trigonal tellurium by PET-OMat-S (machine-learned potential) (remark: doubtful: it relaxed to a cell whose proportions differ from the given one's by over 8%) -> elastic constant C44 23.31 GPa, Poisson's ratio (Voigt–Reuss–Hill average) 0.291, polycrystalline longitudinal elastic wave velocity v_l 2.563 km s⁻¹, transverse acoustic velocity v_T in polycrystalline form 1.391 km s⁻¹, elastic Debye temperature θ_D 141.1 K [lab value: C44 = 31.8 GPa (single crystal), Poisson's ratio = 0.33 (hexagonal), longitudinal speed of sound = 2610 m/s (hexagonal, 293 K), transverse speed of sound = 1.41 km/s (polycrystal, 98% dense, ultrasonic pulse-echo), Debye temperature = 152 K (calorimetric)]
chromium mononitride (CrN) in P6_3/mmc, on the lattice of MoN by PBEsol -> DOS within ~0.2 eV of E_F 0.985 states/eV per atom, degree of spin polarisation around E_F 5.39 %, largest single-site spin moment (m_max) 0.238 Bohr magnetons [lab value: unstrained CrN (phase not stated): ordered moment = 2.36 μB (for Cr, 4.2 K, low-temperature distorted phase, neutron diffraction)]
VTaO4 in Cmmm, on the lattice of TaNbO4 by PBEsol -> net magnetic moment μ 0.30 μ_B/atom
Mg3PbS4 in R3m, at 1 GPa by PBE -> relative volume change -2.017 %
MnRuCa3O7 in I4mm by PBE+U -> volume 12.1 Å³ per atom
GeBiSb3S7 in P3m1 by LDA (VWN) -> calculated bandgap energy 0.31 eV
sodium ozonide (NaO3) in I4/mcm by SevenNet-l3i5 (machine-learned potential) -> lowest zone-centre optic mode frequency (negative when imaginary) 74.62 1/cm
zinc-blende gallium(III) nitride in F-43m by PBE+rVV10L -> volume 11.7 Å³ per atom [lab value: GaN (P63mc): volume = 11.52 Å³/atom (diffraction)]
Ag3PO4 in C2/c by PBE -> volume 14.5 Å³ per atom [lab value: Ag3PO4 (P-43n): volume = 13.68 Å³/atom (diffraction)]
Sn2GeSi7 in Cm, +2% biaxial strain in the (010) plane by GLLB-SC -> hole effective mass m_h* harmonically averaged over directions 0.168 m_0
B2 CoAl in Pm-3m, at 6 GPa by revPBE (remark: doubtful) -> average electron speed at the Fermi level 2.933 10⁵ m/s
K2ClI in R-3m by GW (G0W0 from PBEsol) -> calculated direct band gap 6.239 eV